Calculated properties

When Pb6Sn4SeS3Te6 in C2 is calculated with GGA-PBEsol, the mean atomic volume is 29.7 A^3/atom.
We ran MACE-MPA-0 (machine-learned potential) on Al3N2As in Cm and found that its mean atomic volume is 13.7 A^3/atom.
When Hf4WC5 in Immm is calculated with GGA-PBEsol, the mean atomic volume is 11.8 A^3/atom.
When α-elemental magnesium is calculated with GGA-PBEsol, the mean atomic volume is 22.5 A^3/atom. In experiments on Mg (P63/mmc), the volume is 23.24 Å³/atom (diffraction).
We ran r2SCAN meta-GGA on CaBi2 in Cmcm and found that its mean atomic volume is 31.3 A^3/atom. Experiment gives it a volume of 30.82 Å³/atom (diffraction).
We ran GGA-PBEsol on In3PAsSb in P3m1 and found that its mean atomic volume is 29.3 A^3/atom.
We ran GGA-PBE on Y4Ti3SnO14 in R-3m and found that its mean atomic volume is 12.3 A^3/atom.
When GeSiC in P3m1 is calculated with PET-OMat-S (machine-learned potential), the mean atomic volume is 14.1 A^3/atom.